cesium hexachloroniobate(V) (space group R3̄, no. 148), P = 8 GPa
functional: GGA-PBEsol
V/N: 21.7 Å³ per atom

Mg₂ZrPt₃ (space group P4/mmm, no. 123)
functional: HSE06
V/N: 16.3 Å³ per atom

Hg₅S₂Se₃ (space group R3m, no. 160)
functional: HSE06
V/N: 28.0 Å³ per atom

Ga₂Al₃N₃P₂ (space group R3m, no. 160), P = 7.5 GPa
functional: r²SCAN
V/N: 13.5 Å³ per atom

iron diarsenide (space group I4/mcm, no. 140)
functional: TM
V/N: 13.9 Å³ per atom
experiment: FeAs2 (Pnnm): volume 15.24 Å³/atom (diffraction)

ScAlN2 (space group C2/m)
functional: GGA-PBEsol
V/N: 11.4 Å³ per atom

BaBi₂S₄ (space group R3̄m, no. 166)
functional: r2SCAN+rVV10
V/N: 27.8 Å³ per atom

Cd5Se2Te3 (space group I-4m2)
functional: r²SCAN
V/N: 32.6 Å³ per atom

ZrTi₃S₈ (space group R3̄m, no. 166), P = 6 GPa
functional: HSE06
V/N: 18.6 Å³ per atom

Li₂Al₂SSe₃ (space group C2, no. 5)
functional: r2SCAN50
V/N: 21.8 Å³ per atom

W2CSi (space group Imm2)
functional: PET-MAD-S 1.6 (machine-learned potential)
V/N: 12.8 Å³ per atom

Pd₄Ge (space group Cmmm, no. 65)
functional: PET-OMat-S (machine-learned potential)
V/N: 16.3 Å³ per atom

TlAlS2 (space group I-4m2)
functional: GGA-PBEsol
V/N: 22.4 Å³ per atom

Ti₂CSi MAX phase, (0001) biaxial strain, ε = +1%
functional: HISS
V/N: 12.7 Å³ per atom

Ag₂Al₂S₃O (space group Pc, no. 7)
functional: HSE06
V/N: 19.7 Å³ per atom

GaIn₂AlN₄ (space group Cmmm, no. 65)
functional: r²SCAN
V/N: 11.2 Å³ per atom